Hf$_2$Pt$_3$ (space group I4/mmm) | r²SCAN | cell length a 3.460 Å | c lattice constant 14.71 Å | density ρ 17.77 g cm⁻³ | ⟨d$_{NN}$⟩ 2.764 Å | minimum nearest-neighbour distance 2.740 Å
CaLaN$_4$ (space group C2) | r²SCAN | cell length a 6.508 Å | cell length b 4.040 Å | c lattice constant 6.527 Å
InGaP$_2$ (space group P1), substitutional iron on the gallium site (site 1 of 2), site fraction 1/8 | r²SCAN | cell length a 4.005 Å | cell length b 6.931 Å | c lattice constant 6.963 Å | average distance from the dopant site to its 4 nearest neighbors 2.353 Å | relative change in volume per atom -0.084 %
SrPt$_2$B (space group P3$_2$12), substitutional aluminum on the boron site, site fraction 1/9 | r²SCAN | cell length a 5.764 Å | c lattice constant 7.481 Å | average distance from the dopant site to its 4 nearest neighbors 2.407 Å | relative change in volume per atom 2.292 %
galena (PbS) (space group Fm$\bar{3}$m), substitutional magnesium on the lead site, with 12.5% magnesium | HSE06 | cell length a 5.888 Å | average distance from the dopant site to its 6 nearest neighbors 2.794 Å | relative change in volume per atom -3.984 %
Mn$_5$Fe$_3$ (space group Cmmm) | r²SCAN (remark: doubtful: the cell may not be fully relaxed) | cell length a 7.173 Å | cell length b 7.479 Å | c lattice constant 3.589 Å
Sc8C3O (space group R-3m), Ti substituting for Sc (next to 3 C), 1 in 16 | r²SCAN | cell length a 6.547 Å | c lattice constant 16.15 Å | average distance from the dopant site to its 3 nearest neighbors 2.113 Å | relative change in volume per atom -1.891 %
Ta$_2$GaC MAX phase, substitutional lead on the gallium site, site fraction 1/8 | r²SCAN | cell length a 3.122 Å | c lattice constant 13.66 Å | average distance from the dopant site to its 12 nearest neighbors 3.011 Å | relative change in volume per atom 1.788 %
Cs₂PtCl₂Br₂ (space group Pmm2, No. 25) | HSE06 | cell length a 4.866 Å | cell length b 7.691 Å | c lattice constant 7.688 Å
V3S4 (space group P63/m), Cl substituting for S (4-fold site), 12.5% Cl | r²SCAN | cell length a 9.221 Å | c lattice constant 3.204 Å | average distance from the dopant site to its 4 nearest neighbors 2.490 Å | relative change in volume per atom 1.095 %
CrAlSe$_3$ (space group P2$_1$/m) | r2SCAN+rVV10 | cell length a 6.252 Å | cell length b 3.727 Å | c lattice constant 10.15 Å | density ρ 4.468 g cm⁻³ | ⟨d$_{NN}$⟩ 2.402 Å | conventional unit cell angle β 96.91 °
FeCo9 (space group P-6m2), C substituting for Co (site 2 of 5), 2.78% C | PBEsol | cell length a 2.448 Å | c lattice constant 19.97 Å | average distance from the dopant site to its 12 nearest neighbors 2.508 Å | relative change in volume per atom -0.341 %
SnGe (space group P$\bar{4}$m2), substitutional antimony on the germanium site (next to 2 Ge and 2 Sn), site fraction 1/16 | r²SCAN | cell length a 4.371 Å | c lattice constant 12.33 Å | average distance from the dopant site to its 4 nearest neighbors 2.789 Å | relative change in volume per atom 2.059 %
4H-ZnS (space group P6$_3$mc), substitutional tin on the zinc site (site 2 of 2), site fraction 1/16 | r²SCAN | cell length a 3.828 Å | c lattice constant 12.76 Å | average distance from the dopant site to its 4 nearest neighbors 2.690 Å | relative change in volume per atom 3.389 %
HfZrC$_2$ (space group P3m1), substitutional scandium on the zirconium site (site 2 of 3), site fraction 1/9 | r²SCAN | cell length a 3.304 Å | c lattice constant 16.20 Å | average distance from the dopant site to its 6 nearest neighbors 2.362 Å | relative change in volume per atom -0.172 %
Rb2Mn3O4 (space group P-1), Fe substituting for Mn (site 2 of 2), 1 in 12 | HSE06 (remark: not the ground state) | cell length a 6.001 Å | cell length b 6.668 Å | c lattice constant 8.513 Å | average distance from the dopant site to its 4 nearest neighbors 2.033 Å | relative change in volume per atom -0.627 %
Ti$_2$VAu (space group P4$_2$/mmc), substitutional zirconium on the titanium site, site fraction 1/16 | r²SCAN | cell length a 5.024 Å | c lattice constant 5.003 Å | average distance from the dopant site to its 14 nearest neighbors 2.953 Å | relative change in volume per atom 1.246 %
PbCdSn$_2$Te$_4$ (space group P$\bar{1}$), substitutional bismuth on the tin site, site fraction 1/8 | r²SCAN (remark: doubtful: the cells may differ in a second way, such as a distortion that only some of them made, so their differences needn't come from the stated change) | cell length a 4.471 Å | cell length b 7.812 Å | c lattice constant 7.884 Å | average distance from the dopant site to its 6 nearest neighbors 3.187 Å | relative change in volume per atom 1.517 %
L12 VIr$_3$, substitutional gold on the vanadium site, site fraction 1/8 | r²SCAN | cell length a 3.823 Å | average distance from the dopant site to its 12 nearest neighbors 2.766 Å | relative change in volume per atom 1.050 %
NbFe$_2$Pd$_9$ (space group P4/mmm) | PBEsol (remark: not the ground state) | cell length a 3.863 Å | c lattice constant 11.57 Å
InAlS$_3$ (space group C2/m) | r2SCAN+D3(BJ) | cell length a 12.75 Å | cell length b 3.685 Å | c lattice constant 9.877 Å
BaLaTe$_2$ (space group R$\bar{3}$m) | r²SCAN | cell length a 4.726 Å | c lattice constant 23.79 Å
CdZn$_4$S$_4$Se (space group I$\bar{4}$m2), substitutional phosphorus on the selenium site, site fraction 1/5 | r²SCAN | cell length a 3.887 Å | c lattice constant 27.99 Å | average distance from the dopant site to its 4 nearest neighbors 2.302 Å | relative change in volume per atom -0.524 %
Zn$_2$SnSe$_4$ (space group P$\bar{4}$2m) | r²SCAN | cell length a 5.669 Å | c lattice constant 5.571 Å
Y$_2$CdGe$_2$ (space group P4/mbm) | PBEsol | cell length a 7.213 Å | c lattice constant 4.154 Å
Na$_2$In$_2$SiS$_6$ (space group Cc) | HSE06 | cell length a 12.05 Å | cell length b 7.957 Å | c lattice constant 12.36 Å
Pb$_4$Cd$_2$SnTe$_7$ (space group Cm), substitutional gallium on the lead site (site 2 of 4), site fraction 1/12 | PBEsol | cell length a 7.689 Å | cell length b 4.433 Å | c lattice constant 25.37 Å | average distance from the dopant site to its 6 nearest neighbors 3.016 Å | relative change in volume per atom -1.408 %
sodalite-type Cd$_4$Al$_6$O$_{12}$S | r²SCAN | cell length a 8.842 Å; vs measured: a = 8.82 Å (powder)
AgCu4Sn (space group F-43m) | r²SCAN | cell length a 6.978 Å
ScAl$_2$N$_3$ (space group I$\bar{4}$m2), substitutional silicon on the aluminum site, site fraction 1/10 | r²SCAN | cell length a 3.186 Å | c lattice constant 13.68 Å | average distance from the dopant site to its 4 nearest neighbors 1.785 Å | relative change in volume per atom -0.998 %
Ga7As3Sb4 (space group Cm), Si substituting for Ga (site 5 of 7), 1 in 21 | r²SCAN | cell length a 7.284 Å | cell length b 4.219 Å | c lattice constant 24.10 Å | average distance from the dopant site to its 4 nearest neighbors 2.538 Å | relative change in volume per atom 0.275 %
Sn$_2$F$_3$Cl (space group P2$_1$3) | r²SCAN | cell length a 7.828 Å